{"compound": "(211) Ti₂ZnIn surface", "space_group": "No. 123", "method": "GGA-PBEsol", "work function [eV]": 4.1}
{"compound": "calcium metastannate", "space_group": "No. 148", "method": "DD-r2SCANH with spin-orbit coupling", "calculated band gap [eV]": 6.2, "measured": "band gap = 4.4 eV (powder, optical absorption)"}
{"compound": "Ca₃HgO₄", "space_group": "No. 59", "method": "AMSET without the carriers' screening of phonons (r2SCAN's bands fitted to HSE06's, with spin-orbit coupling)", "mobility of holes at 900 K by AMSET [cm²/(V s)]": 1, "peak power factor with holes at 900 K by AMSET [μW/(cm K²)]": 7.8, "Seebeck coefficient with 10¹⁹ holes per cm³ at 900 K by AMSET [μV/K]": 593, "peak figure of merit with holes at 900 K for an assumed lattice": 0.55, "mobility of holes at 900 K by AMSET along the second-best axis [cm²/(V s)]": 0.0, "rate at which polar phonons scatter holes in the pure crystal at 900 K [per ps]": 904.6}
{"compound": "(110) NaPbF₃ surface", "space_group": "No. 62", "method": "r²SCAN", "surface energy [J/m2]": 0.4}
{"compound": "SrRh2B2", "space_group": "Fddd", "system": "(111) surface", "method": "r²SCAN", "surface energy [J/m2]": 1.2}
{"compound": "K₃TbF₆", "space_group": "No. 14", "method": "r²SCAN", "volume [Å³/atom]": 19}
{"compound": "monoclinic Cu2SiS3", "space_group": "Cc", "method": "a photodiode's simulation (drift-diffusion, with HSE06's gap and AMSET on r2SCAN's bands)", "remark": "for evenly absorbed light, since the calculation absorbs none", "photodiode bandwidth [GHz]": 18.11, "saturation current density [A/cm²]": 4882.5}
{"compound": "AuSbSe", "space_group": "No. 29", "method": "r2SCAN+D4", "density [g/cm³]": 8.33, "energy above competing phases [meV/atom]": 25}
{"compound": "(100) Sc₂O surface", "space_group": "No. 141", "method": "r²SCAN", "work function [eV]": 2.6}
{"compound": "ZnInGaSe4", "space_group": "I-4", "method": "r2SCAN+rVV10", "bulk modulus [GPa]": 44}
{"compound": "GeSiSe₃", "space_group": "No. 12", "method": "r2SCAN+D4", "density [g/cm³]": 4.40, "energy above competing phases [meV/atom]": 59}
{"compound": "YCu4Zn8", "space_group": "I4/mmm", "method": "r2SCAN, at 300 K with vibrations", "volume at 300 K with vibrations by r2SCAN [Å³ per atom]": 14.46}
{"compound": "AgIn₂AsS₂", "space_group": "No. 119", "method": "r2SCAN+rVV10", "volume [Å³/atom]": 26}
{"compound": "barium tellurate", "space_group": "No. 14", "method": "r²SCAN", "lattice thermal conductivity in its best direction at 300 K by the Boltzmann equation in r2SCAN [W/(m K)]": 2.68}
{"compound": "RbScO2", "space_group": "R-3m", "method": "HSE", "calculated least direct gap [eV]": 5.32, "calculated band gap with spin-orbit coupling [eV]": 4.90}
{"compound": "orthorhombic NaTaO3", "space_group": "Pnma", "system": "(010) surface, against: water", "method": "band alignment in G0W0 (on r2SCAN's bands)", "margin for making hydrogen at pH 7 by G0W0 [eV]": 1.64, "margin for making oxygen at pH 7 by G0W0 [eV]": 1.75, "limiting margin for splitting neutral water by G0W0 [eV]": 1.64}
{"compound": "Hf2NbC3", "space_group": "P-3m1", "method": "r²SCAN", "volume [Å³/atom]": 12}
{"compound": "BeCdSi₂As₄", "space_group": "No. 82", "method": "DD-RSH-CAM with spin-orbit coupling", "calculated excess of the least direct gap over the band gap by DD-RSH-CAM [eV]": 0.04}
{"compound": "Ca₃CuON₂", "space_group": "No. 123", "method": "vdW-DF-cx", "calculated band gap [eV]": 0.0}
{"compound": "SnVO₄", "space_group": "No. 65", "method": "Boltzmann equation in r2SCAN+U", "remark": "without scattering by spins", "ratio of the best direction's lattice thermal conductivity to the worst's at 300 K by the Boltzmann equation in r2SCAN+U": 1.73, "lattice thermal conductivity in its worst direction at 300 K by the Boltzmann equation in r2SCAN+U [W/(m K)]": 16.27, "mean lattice thermal conductivity in r2SCAN+U at 300 K [W/(m K)]": 22.31}
{"compound": "InAl2As3", "space_group": "Cc", "method": "r2SCAN+rVV10, at 300 K with vibrations", "volume at 300 K with vibrations by r2SCAN [Å³ per atom]": 24.47}
{"compound": "zinc-blende cadmium monosulfide", "space_group": "No. 216", "method": "a photodiode's simulation (drift-diffusion, with HSE06's gap and carriers and r2SCAN+rVV10's spectrum)", "remark": "for evenly absorbed light, since the calculation absorbs none", "saturation current density [A/cm²]": 422.0}
{"compound": "CrB-type YGe", "method": "r²SCAN", "volume [Å³/atom]": 23}
{"compound": "CuAu-I GaAlAs₂", "system": "temperature: 300", "method": "Boltzmann equation in r2SCAN", "mean lattice thermal conductivity at 300 K by the Boltzmann equation in r2SCAN [W/(m K)]": 43.05, "lattice thermal conductivity in its worst direction at 300 K by the Boltzmann equation in r2SCAN [W/(m K)]": 38.75, "ratio of the best direction's lattice thermal conductivity to the worst's at 300 K by the Boltzmann equation in r2SCAN": 1.17, "mean width of the phonons, as a share of their frequency, in r2SCAN at 300 K [%]": 0.3, "share of the lattice thermal conductivity that is tunnelling between modes at 300 K by the Boltzmann equation in r2SCAN [%]": 0.07, "measured": "Al0.5Ga0.5As (alloy, F-43m): thermal conductivity = 11 W/(m K) (alloy)"}
{"compound": "Mg₃ZnTe₄", "space_group": "No. 215", "method": "r2SCAN+rVV10 with the gap of HSE06, with independent particles", "film's extinction coefficient k at 365 nm": 0.18, "film's refractive index n at 365 nm": 2.97}
{"compound": "ScHfSn", "space_group": "No. 194", "method": "r²SCAN", "shear modulus [GPa]": 49, "Young's modulus [GPa]": 126}
{"compound": "Ca₃SbBO₃", "space_group": "No. 194", "system": "wavelength: 589", "method": "HSE", "refractive index at 589 nm on HSE06's bands": 2.40, "birefringence at 589 nm on HSE06's bands": 0.094}
{"compound": "SrO", "space_group": "Pm-3m", "system": "(211) surface", "method": "r²SCAN", "surface energy [J/m2]": 0.5}
{"compound": "ScPtGa", "space_group": "No. 62", "method": "r2SCAN+rVV10", "shear modulus [GPa]": 41, "Young's modulus [GPa]": 113}
{"compound": "SrIrIn4", "space_group": "Pmma", "system": "(012) surface", "method": "r²SCAN", "surface energy [J/m2]": 0.8}
{"compound": "(130) NbW₅ surface", "space_group": "No. 65", "method": "r2SCAN+rVV10", "surface energy [J/m2]": 4.0}
{"compound": "rutile-type zirconium(IV) oxide", "method": "Boltzmann equation in r2SCAN", "share of the lattice thermal conductivity that is tunnelling between modes at 300 K by the Boltzmann equation in r2SCAN [%]": 1.72, "ratio of the best direction's lattice thermal conductivity to the worst's at 300 K by the Boltzmann equation in r2SCAN": 1.45, "lattice thermal conductivity in its worst direction at 300 K by the Boltzmann equation in r2SCAN [W/(m K)]": 16.18, "mean width of the phonons, as a share of their frequency, at 300 K by the Boltzmann equation in r2SCAN [%]": 2.06, "mean lattice thermal conductivity at 300 K by the Boltzmann equation in r2SCAN [W/(m K)]": 18.58, "mean lattice thermal conductivity in r2SCAN at 300 K in grains of 20 nm [W/(m K)]": 7.47, "measured": "ZrO2 (phase not stated): thermal conductivity = 2.1 W/(m K) (ceramic, 298 K)"}